compound & space group & system & functional & remark & result & experimental value \\
\hline
Rb$_{2}$HfS$_{3}$ & Pnma & (010) slab & r2SCAN+rVV10 & - & specific surface energy 0.34 J/m² & - \\
Tl$_{3}$ScSe$_{3}$ & P2$_{1}$/m & - & HSE06, on the structure from r2SCAN+rVV10 & - & optical dielectric constant ε$_{∞}$ calculated with HSE06 8.81 & - \\
strontium germanate & P$\bar{1}$ & - & HSE06 & - & calculated direct band gap 5.45 eV & SrGeO3 (cubic perovskite, Pm-3m): smallest direct gap = 3.5 eV \\
Ba$_{7}$W$_{4}$O$_{19}$ & C2/m & - & HSE06 & - & E$_{f}$ -2.73 eV per atom & - \\
LiPd$_{6}$Te & I4/mmm & - & PBEsol & - & 300 K nanowire resistivity for a square cross section 8 nm on a side 26.5 micro-ohm cm & - \\
NaSmS$_{2}$ & R$\bar{3}$m & - & HSEsol & - & mean atomic volume 23.1 A^3/atom & - \\
Ca$_{4}$In$_{3}$Ge$_{4}$ & C2/m & (001) slab & r2SCAN+rVV10 & - & specific surface energy 0.83 J/m² & - \\
Fe$_{8}$Al$_{2}$Ge & C2/m & - & r2SCAN & - & mass per unit volume 7.04 g/cc; formation energy ΔE$_{cp}$ relative to the most competing phases 37 meV atom⁻¹; energy of cohesion 4.52 eV per atom; DOS at the Fermi level 0.52 per eV per atom & - \\
Sb$_{2}$AsS$_{2}$ & C2/m & gap: HSE06, wavelength: 589, thickness: 500 & r2SCAN+rVV10 & - & calculated E$_{P}$ at the smallest direct gap 0.48 eV & - \\
Zn$_{2}$SiSe$_{4}$ & I$\bar{4}$2m & temperature: 300, grain: 20 & Boltzmann equation in r2SCAN+rVV10 & - & r2SCAN BTE lattice thermal conductivity at room temperature, averaged over x, y and z 7.69 W/m·K; minimum principal component of κ$_{ph}$(300 K) from the BTE at the r²SCAN level 6.53 W/m·K; max/min LTC anisotropy at room temperature (DFT-r2SCAN + BTE) 1.53; mean relative phonon linewidth at room temperature (BTE, r2SCAN) 0.98 %; fraction of the phonon thermal conductivity carried by interband tunneling at room temperature (r2SCAN BTE) 1.06 %; direction-averaged κ$_{L}$ (r2SCAN, phonon BTE, 300 K, grain size 20 nm) 1.87 W/m·K & - \\
Ti2Co12P7 & P-6 & - & r2SCAN & - & mean atomic volume 11.1 A^3/atom & - \\
Fe$_{2}$CoB$_{2}$ & Cmmm & double counting: fixed, bands: r2scan, kelvin: 600 & r2SCAN+DMFT at 600 K with a fixed double counting, paramagnetic, with an assumed rate for phonons & - & ρ (paramagnetic, DMFT, T = 600 K) 96 micro-ohm cm & - \\
Nd$_{3}$NS$_{3}$ & Pnma & - & an independent-particle absorption spectrum (r2SCAN, shifted to HSE06's gap) & 4f levels left out & calculated optical absorption edge minus bandgap 0.66 eV; birefringence Δn at 589 nm 0.014; refractive index at 589 nm 2.77 & - \\
Mg$_{2}$Si$_{2}$As$_{3}$P & C2 & (101) slab & r2SCAN & - & specific surface energy 0.79 J/m² & - \\
Nb$_{3}$C$_{2}$ & Fddd & - & r2SCAN+rVV10 & - & spin polarization of the current (negative for minority spin) 0.00 %; √⟨v_F²⟩ 2.57 10⁵ m/s; minimum directional plasma frequency 2.20 eV; resistivity scaling figure of merit ρ$_{0}$ × λ 18.5 10⁻¹⁶ Ω m²; product of bulk resistivity and mean free path along the most favourable axis 13.6 10⁻¹⁶ Ω m²; worst-axis ρλ product 26.8 10⁻¹⁶ Ω m² & - \\
BaPd$_{2}$S$_{4}$ & P2$_{1}$/m & - & HSE06 & - & calculated direct band gap 1.95 eV & - \\
AgMg2GaS4 & I-42m & - & r2SCAN & - & E$_{f}$ -1.14 eV per atom & - \\
NaGe$_{3}$SbTe$_{5}$ & Cm & - & r2SCAN+rVV10 & - & E$_{f}$ -0.22 eV per atom & - \\
cubic dititanium carbide & - & - & linear response in r2SCAN & - & λ$_{ep}$ 0.18 & - \\
PtInGe & P4/nmm & (102) surface & r2SCAN+rVV10 & - & specific surface energy 1.22 J/m² & - \\
NaGeSbTe$_{3}$ & P3m1 & - & r2SCAN & - & mean atomic volume 30.2 A^3/atom & - \\
Ti$_{2}$TaMo$_{2}$ & R$\bar{3}$m & - & r2SCAN & - & modulus of elasticity in shear 65 GPa; elastic modulus 175 GPa & - \\
AgGaSeS & I212121 & - & HSE06 & - & E$_{f}$ -0.61 eV per atom & - \\
Zr$_{3}$MoN$_{6}$ & Cmc2$_{1}$ & - & r2SCAN & - & mass per unit volume 6.06 g/cc; formation energy ΔE$_{cp}$ relative to the most competing phases 20 meV atom⁻¹; energy of cohesion 6.51 eV per atom & - \\
pseudobrookite cobalt dititanate & - & - & Boltzmann equation in r2SCAN+U & without scattering by spins & ratio of κ$_{ph}$ along the most conductive direction to that along the least conductive (300 K, Boltzmann equation, r²SCAN+U) 1.12; r2SCAN+U BTE phonon thermal conductivity κ$_{ph}$ in the direction of poorest heat conduction at room temperature 8.32 W/m·K; average lattice thermal conductivity at room temperature from the Boltzmann transport equation with r2SCAN+U 8.76 W/m·K; average lattice thermal conductivity at room temperature for a grain size of 50 nm (r2SCAN+U) 4.5 W/m·K & thermal conductivity = 3.045 W/(m K) (polycrystal, 295 K, transient plane source) \\
Ti$_{2}$Si$_{2}$O$_{7}$ & C2/m & - & r2SCAN+U & - & E$_{f}$ -3.15 eV per atom & - \\
Sc$_{3}$GeSe$_{2}$ & Immm & - & r2SCAN & - & mean atomic volume 20.7 A^3/atom & - \\
D022-TiGa$_{3}$ & - & (001) slab & r2SCAN & - & specific surface energy 1.55 J/m² & - \\
LiCaAs & Pnma & - & TASK & - & calculated energy difference ΔE$_{g}$ between the smallest direct and fundamental band gaps in TASK 0.00 eV & - \\
TeSe & P1 & - & HSE06 & - & calculated direct band gap 0.72 eV; calculated band gap with SOC 0.54 eV & Se0.5Te0.5 (alloy, P3121): optical gap = 0.75 eV (approximate, nominal composition, optical absorption) \\
Al2SiTe & I-42d & pair: Si Te & PET-MAD, in a cluster expansion on structures that the potential relaxed and DFT didn't & - & critical temperature for disordering predicted by a machine-learned interatomic potential's cluster expansion 1130 K; temperature at which the structure becomes fully disordered in a cluster expansion trained on machine-learning potential energies 1180 K; antisite fraction at 1000 K from an MLIP-based cluster expansion 0.5 %; ordering energy from an MLIP-based cluster expansion 70 meV atom⁻¹ & - \\
Mg$_{3}$ZnTe$_{4}$ & P$\bar{4}$3m & - & r2SCAN0 & - & mean atomic volume 32.1 A^3/atom & - \\